{"compound": "La2GaAlO6", "space_group": "I4/m", "system": "(100) surface, 10.8 Å film", "method": "HSE06@PBE", "ionization potential (IP) [eV]": 7.35}
{"compound": "iron nickel boride (FeNiB2)", "space_group": "Pmn21", "system": "(100) facet, film 9.2 angstroms in thickness", "method": "GGA-PBEsol", "remark": "doubtful", "E_vac − E_F [eV]": 5.18}
{"compound": "ordered In0.4Al0.6As", "space_group": "Imm2", "system": "(100) facet, film 8.3 angstroms in thickness", "method": "GGA-PBEsol", "EA [eV]": 4.14}
{"compound": "ordered Sn0.75Ge0.25SSe", "space_group": "P-3m1", "system": "neutral Ge interstitial, 36-atom supercell", "method": "HSE06", "remark": "doubtful", "computed maximum gap around the Fermi energy [eV]": 0.522}
{"compound": "ordered CeSi0.5Ge0.5", "space_group": "Pmn21", "method": "LDA", "formation energy per atom [eV per atom]": -0.60}
{"compound": "magnesium lead iodide (MgPb3I8)", "space_group": "P2/m", "system": "2D sheet, layer number N = 1", "method": "PBE+D3(BJ)", "average electron effective mass [m₀]": 0.29}
{"compound": "nickel cadmium sulfide (Ni3Cd3S4)", "space_group": "Pm", "system": "P-on-S substitution (next to 1 Ni), 25% P doping", "method": "optB88-vdW", "D(E) averaged from about 0.4 eV below to about 0.4 eV above E_F [states/eV per atom]": 0.477}
{"compound": "SnGeSc2Sb2S8", "space_group": "C222", "method": "GGA-PBEsol", "remark": "doubtful: the gap is so narrow that the bands may be inverted", "directionally averaged hole effective mass (harmonic mean) [m₀]": 0.096}
{"compound": "gallium aluminum sulfide (GaAlS3)", "space_group": "P-1", "system": "neutral Li interstitial defect, vs. pure elements, 30 atoms/cell", "method": "GGA-PBE", "remark": "doubtful: it includes the strain energy of another functional's geometry", "E_form [eV]": -0.78}
{"compound": "LiAgCl2", "space_group": "P4/mmm", "method": "GGA-PBEsol", "mass density [g cm⁻³]": 4.050, "average distance from each atom to its closest neighbor [Å]": 2.669, "mean nearest-neighbour (NN) distance of lithium for a coordination number of 6 [Å]": 2.670, "mean nearest-neighbour (NN) distance of silver for a coordination number of 6 [Å]": 2.670}
{"compound": "Sn3GeSi2N8", "space_group": "Pm", "method": "MACE-MPA-0 (machine-learned potential)", "formation energy per atom [eV per atom]": -0.23}
{"compound": "NiTeSe", "space_group": "P3m1", "system": "neutral H interstitial defect, 27-atom supercell", "method": "rev-vdW-DF2", "D(E) averaged from about 0.4 eV below to about 0.4 eV above E_F [states/eV per atom]": 0.494}
{"compound": "ordered In0.75Ga0.25Te", "space_group": "I-42m", "system": "(100) facet, film 8.3 angstroms in thickness", "method": "r²SCAN", "average distance from each atom to its closest neighbor [Å]": 2.849, "slab thickness between the outermost nuclei [Å]": 7.254, "shortest interatomic distance [Å]": 2.620}
{"compound": "aluminum arsenide (AlAs)", "system": "neutral Al interstitial, 32-atom supercell", "method": "GGA-PBE", "computed maximum gap around the Fermi energy [eV]": 0.378, "computed energy of the lowest unoccupied state relative to the highest occupied state [eV]": 0.000, "lab value": "undoped AlAs (F-43m): band gap = 2.15 eV (300 K)"}
{"compound": "AlN", "space_group": "F-43m", "system": "(110) surface, 9.3 Å film", "method": "r²SCAN", "E_surf [J m⁻²]": 2.52}
{"compound": "sodium gold lead germanide (Na2Au2PbGe)", "space_group": "Cm", "method": "GGA-PBE", "lowest optical phonon frequency at Γ (imaginary shown as negative) [cm-1]": 38.80}
{"compound": "tetragonal SrTiO3", "space_group": "I4/mcm", "method": "GGA-PBEsol", "average volume per atom [Å3/atom]": 11.8, "lab value": "volume = 11.84 Å³/atom (diffraction)"}
{"compound": "ScGa2Al3N6", "space_group": "C2/m", "system": "(010) surface, 4.5 Å film", "method": "RPBE", "E_vac − E_F [eV]": 4.50}
{"compound": "ordered CdS0.75Te0.25", "space_group": "Pmm2", "method": "GGA-PBEsol", "mass density [g cm⁻³]": 5.244, "average distance from each atom to its closest neighbor [Å]": 2.556, "lattice parameter a [Å]": 4.232, "lattice constant b [Å]": 8.475, "length of lattice vector c [Å]": 5.946, "mean nearest-neighbour (NN) distance of sulfur for a coordination number of 4 [Å]": 2.535}
{"compound": "NiCdZnSn intermetallic", "space_group": "P3m1", "system": "(11-20) facet, film 4.2 angstroms in thickness", "method": "GGA-PBEsol", "E_surf [J m⁻²]": 0.95}
{"compound": "ordered PbS0.5Se0.5", "space_group": "P4/nmm", "system": "(100) facet, film 6.4 angstroms in thickness", "method": "WC", "EA [eV]": 3.76}
{"compound": "SnGeSi4", "space_group": "Imm2", "system": "(010) surface, 8.1 Å film, hydrogen-capped", "method": "r²SCAN", "ionization potential (IP) [eV]": 4.65}
{"compound": "ordered Si0.5Ge0.5", "space_group": "P3m1", "system": "(11-20) facet, H-terminated 7.8 Å slab", "method": "HSE06@PBE", "computed lowest direct bandgap [eV]": 1.832}
{"compound": "ordered Hf0.5Zr0.5O2", "space_group": "I-4m2", "method": "PET-OMat-S (machine-learned potential)", "average volume per atom [Å3/atom]": 14.4}